According to DFT (PBEsol), Cs₂InBiF₆ (Fm-3m, #225) has a volume of 22.8 A^3/atom. According to DFT-LDA, InSbTe₃ (Immm, #71) (pressure: 2 GPa) has a volume of 29.0 A^3/atom. At the r²SCAN+rVV10 level, NiY₂O₄ (I4/mmm, #139) shows a density of states N(E) averaged over approximately E_F ± 0.2 eV of 0.057 states/eV per atom, a spin polarization near the Fermi level of -1.14 % and a maximum local spin moment of 1.642 μ_B. At the DFT (PBEsol) level, CoPdGe₂ (P2₁, #4) (-2% (001) biaxial strain) shows a largest Pd–ligand distance in the first coordination shell of 3.014 Å and a strain along the (001) plane normal of 4.174 %. According to DFT (PBEsol), LaTiAl₂O₆ (I-42m, #121) has a density of 5.617 g cm⁻³, an average nearest-neighbor distance of 1.969 Å, a lattice parameter a of 5.156 Å, a unit-cell edge length c of 7.487 Å and a Ti-site bond length averaged over the 12 nearest neighbours of 2.608 Å. According to SCAN, WMo3S3Te5 (Cm) (+3.6% shear strain between [010] and [001]) has a harmonic average of the effective mass of holes over crystal directions of 2.328 mₑ. At the GW (G₀W₀@LDA) level, aluminium antimonide (-1.5% (001) biaxial strain) shows a calculated direct band gap of 2.271 eV. Experiment gives unstrained AlSb (F-43m) a smallest direct gap of 2.22 eV (300 K, optical). According to r2SCAN meta-GGA, YScInN₃ (C2/m, #12) (pressure: 16 GPa) has a lattice parameter a of 10.18 Å, a cell length b of 4.604 Å, a unit-cell edge length c of 6.524 Å, a density of 6.666 g cm⁻³, an average nearest-neighbor distance of 2.244 Å and a minimum first-shell coordination distance d_min of Sc of 2.201 Å. According to r2SCAN meta-GGA, Fe2Pt3Ni3 (P4mm) (remark: doubtful: it includes the strain energy of another functional's geometry) has a ΔE_f of -0.20 eV per atom. According to DFT (PBEsol), Ga2AlPSb2 (P3m1) (+0.75% biaxial strain in the (0001) plane) has a density of states N(E) averaged over approximately E_F ± 0.2 eV of 0.052 states/eV per atom, an energy relative to the unstrained structure of 1.020 meV per atom and an average in-plane normal stress (+ tensile, − compressive) of 0.901 GPa. According to DFT-LDA, a 2D sheet of FePTe₃ (in-plane uniaxial ε = +4%, ⊥ shortest lattice translation, other dimensions kept constant) has an electron affinity of 4.95 eV. According to DFT (PBEsol), Mg2GeO4 (P-3m1) (remark: without LO-TO splitting) has a top zone-centre optical mode of 776 cm-1. In experiments on Mg2GeO4 (Fd-3m), the highest zone-centre phonon is 777 cm⁻¹ (powder, Raman).